First-principles data

Calculations on monoclinic CdGeS3 in Cc, No. 9 with DFT-HSE06 yield a calculated direct band gap of 2.85 eV.
Calculations on tetragonal CuMgGe in P4/nmm, No. 129 with DFT-PBE yield a total magnetic moment per atom of 0.00 μB/atom.
Calculations on a H interstitial (H_i) in lanarkite (Pb2O5S) with the study of a defect (r2SCAN, against HSE06's band edges) yield a ΔEf of the defect at midgap under optimal growth conditions for its formation of 0.73 eV.
With r2SCAN+rVV10, we obtain for the (10-11) rhombohedral TiPb3O6 surface in R3, No. 146 an ionization potential (semilocal DFT) of 5.07 eV and a χ (semilocal DFT) of 3.37 eV.
With r2SCAN+rVV10, we obtain for monoclinic MgLiI3 in C2/m, No. 12 an enthalpy of formation of -1.24 eV per atom.
With r2SCAN+rVV10, we obtain for Rb3BS3 in P21/c an enthalpy of formation of -1.23 eV per atom.
Calculations on Cu6GaAl in P-6m2 with DFT-r2SCAN yield a total magnetic moment per atom of 0.00 μB/atom.
With r2SCAN+rVV10, we obtain for rock-salt KI a volume per atom of 43.0 Å³/atom. Measurements on it find a volume of 44.09 Å³/atom (diffraction).
With RPBE, we obtain for the (110) cubic ordered Mg0.5Zn0.5Ag surface in Fm-3m, No. 225 (remark: relaxed again to a volume 8% larger than its try's) a RPBE-calculated hydrogen adsorption energy ΔE_H* of 0.21 eV, an E_ads of CO (RPBE) of -0.18 eV and a difference in adsorption energy (H minus CO) calculated with the RPBE functional of 0.38 eV.
Calculations on Pt7Ag in Fm-3m with DFT-PBE yield an enthalpy of formation of 0.00 eV per atom.
With DFT-PBEsol, we obtain for cubic Cd3Nb in Pm-3m, No. 221 a D_calc of 9.43 g/cm^3 and a N(EF) of 0.40 per eV per atom.
With DFT-r2SCAN, we obtain for the (001) tetragonal ThCaGe3 surface in P-4m2, No. 115 a vacuum work function of 2.13 eV.